| Formula | Symmetry | Theory | Remark | net magnetization [μ_B/atom] | observed |
|---|---|---|---|---|---|
| In24VAs7O56 | C2, monoclinic | r2SCAN | - | 0.0 | - |
| Co2RuSn2 | Pmma, orthorhombic | r2SCAN | - | 0.6 | - |
| ErMn6Sn6 | P6/mmm, hexagonal | r2SCAN | 4f moments left out | 0.0 | saturation moment per atom = 0.3 μB (4.2 K, high-field free-powder magnetisation) |
| ZrCoSi | Pnma, orthorhombic | r2SCAN | the magnetic order is undecided | 0.3 | - |